{"compound": "NbP", "space_group": "I41md", "method": "DFT (PBEsol)", "volume per atom [Å³ per atom]": 15.6}
{"compound": "Si5Ge7", "space_group": "P3", "method": "DFT (PBE)", "volume per atom [Å³ per atom]": 22.2}
{"compound": "titanium tantalum niobium carbide (TiTa₄NbC₆)", "space_group": "P3m1, no. 156", "method": "PET-OMat-S (machine-learned potential)", "frequency of the lowest Γ-point optical mode (negative values denote imaginary frequencies) [1/cm]": 71.62}
{"compound": "Fe2Ni", "space_group": "P-3m1", "system": "+1% biaxial strain in the (0001) plane", "method": "PET-OMat-S (machine-learned potential)", "ΔE vs. the undeformed cell [meV per atom]": 2.217, "mean in-plane stress σ∥ (positive = tensile) [GPa]": 3.026}
{"compound": "ZrWSn2S8", "space_group": "C2/m", "system": "+3.38% shear strain between [010] and [001]", "method": "DFT-LDA", "density of states within about 0.4 eV of the Fermi energy [states/eV per atom]": 0.382, "ΔE vs. the undeformed cell [meV per atom]": 1.314, "shear stress τ [GPa]": 0.565}
{"compound": "KTaO₂S", "space_group": "P4mm, no. 99", "method": "PET-OMat-S (machine-learned potential)", "bulk modulus B [GPa]": 66}
{"compound": "scandium gallium aluminum oxide (ScGa₂AlO₆)", "space_group": "R3, no. 146", "method": "CHGNet 0.3.0 (machine-learned potential)", "volume per atom [Å³ per atom]": 10.1}
{"compound": "Al₄P₂AsSb", "space_group": "P4̄2m, no. 111", "system": "-3.6% uniaxial strain along [110]", "method": "GFN1-xTB (tight binding)", "ΔE vs. the undeformed cell [meV per atom]": 8.510, "σ_uniaxial (tensile > 0) [GPa]": -3.576}
{"compound": "niobium tungsten sulfide (NbWS₄)", "system": "two-dimensional (2D) nanosheet, +2% uniaxial strain in its plane, at right angles to a shortest lattice vector", "method": "DFT (PBE)", "WF [eV]": 5.91}
{"compound": "Pb3Zr2TiO9", "space_group": "Pm", "system": "-1% biaxial strain in the (001) plane", "method": "DFT (PBEsol)", "unit-cell edge length a [Å]": 4.176, "b-axis lattice constant [Å]": 4.011, "c lattice constant [Å]": 12.32, "calculated density [g/cm³]": 8.015, "average nearest-neighbor distance ⟨dNN⟩ [Å]": 2.044, "min. O–1NN distance [Å]": 1.798}
{"compound": "SbBAs₂", "space_group": "P3̄m1, no. 164", "method": "rev-vdW-DF2", "volume per atom [Å³ per atom]": 19.6}
{"compound": "CoSe", "space_group": "P63/mmc", "system": "at 3 GPa", "method": "DFT (PBE)", "volume per atom [Å³ per atom]": 14.4, "measured": "CoSe (P63/mmc) at ambient pressure: volume = 15.12 Å³/atom (diffraction)"}